Simulation summary

## (100) FePdSi2 surface [P21, no. 4], 13.9 Å thick layer
PBE results
remark: doubtful
vacuum work function: 4.5 eV

## (11-20) Nb4C2PS surface [P-6m2, no. 187], 8.3 Å thick layer
r2SCAN results
vacuum work function: 4.1 eV

## (001) TaNb2Al9 surface [Immm, no. 71], 5.7 Å thick layer
r2SCAN results
vacuum work function: 4.4 eV

## orthorhombic PtSi [Pnma], (100) surface, 5.6 Å film
rev-vdW-DF2 results
vacuum work function: 5.3 eV
experiment: PtSi (Pnma): work function = 4.97 eV

## (001) rock-salt TiN surface [Fm-3m, no. 225], 4.2 Å thick layer
PBE results
vacuum work function: 2.6 eV
experiment: TiN (Fm-3m): work function = 4.5 eV

## (100) YMnAs2 surface [P4/nmm, no. 129], 7.7 Å thick layer
PBEsol results
vacuum work function: 3.9 eV

## (10-11) ε-TaN surface [P-62m, no. 189], 4.9 Å thick layer
PBE results
vacuum work function: 4.0 eV
experiment: TaN (phase not stated): work function = 4.3 eV (film, approximate, gate metal)

## (111) Pd surface [Fm-3m, no. 225], 6.8 Å thick layer
optB88-vdW results
vacuum work function: 5.5 eV
experiment: work function = 5.55 eV ((111) face)

## TaVN2 [P-6m2], (11-20) surface, 8.6 Å film
PBE results
vacuum work function: 4.3 eV

## (100) HfNbO4 surface [Pmmn, no. 59], 5.4 Å thick layer
PW91 results
vacuum work function: 3.4 eV

## TiSnS2Se2 [Pm, no. 6], free-standing 2D crystal, 3 monolayers
PBE+D3(BJ) results
remark: doubtful
vacuum work function: 5.9 eV

## (010) Ta2WCN2 surface [Amm2, no. 38], 4.6 Å thick layer
PBE results
vacuum work function: 4.3 eV